DFT results

With DFT-LDA, we obtain for monoclinic HfZr2TiN4 (C2/m) (remark: doubtful: it includes the strain energy of another functional's geometry) a ΔEf of -2.13 eV/atom. With PET-OMat-S (machine-learned potential), we obtain for monoclinic Ti5TaC6 (C2/m) a ΔEf of -0.88 eV/atom. Calculations on tetragonal FeSbAsS (P4/nmm) with DFT (PBE) yield a ΔEf of 0.17 eV/atom. Calculations on cubic Co4Mn3Al (Im-3m) with MACE-MPA-0 (machine-learned potential) yield a ΔEf of -0.20 eV/atom. With optB88-vdW, we obtain for orthorhombic IrPdNiSi6 (Imm2) a ΔEf of -0.25 eV/atom. Calculations on PtNi6CuAl8 (Pmmm) with r2SCAN meta-GGA (remark: doubtful: it includes the strain energy of another functional's geometry) yield a ΔEf of -0.68 eV/atom. With DFT (PBEsol), we obtain for cubic barium disilicide (P4_132) a ΔEf of -0.43 eV/atom. Measurements on BaSi2 (Pnma) find a formation enthalpy of -140 kJ/mol (powder, Knudsen effusion vapour pressures). With PET-OMat-S+D3(BJ) (machine-learned potential), we obtain for cubic tin disulfide (Fd-3m) a ΔEf of -0.55 eV/atom. When SnS2 (hexagonal, P-3m1) is measured, the formation enthalpy is -153.6 kJ/mol (298.15 K). With PBE+U, we obtain for cubic MnCoFe4O8 (F-43m) a ΔEf of -1.74 eV/atom. Calculations on hexagonal Mn3Fe3Sn2 (P-6m2) with DFT (PBE) (remark: doubtful: it includes the strain energy of another functional's geometry) yield a ΔEf of 0.12 eV/atom. With r2SCAN meta-GGA, we obtain for triclinic Na2CaZrO4 (P1) (remark: doubtful: it includes the strain energy of another functional's geometry) a ΔEf of -2.92 eV/atom. With DFT (PBE), we obtain for monoclinic Ga2AlN3 (Cm) (remark: doubtful: it includes the strain energy of another functional's geometry) a ΔEf of -0.76 eV/atom.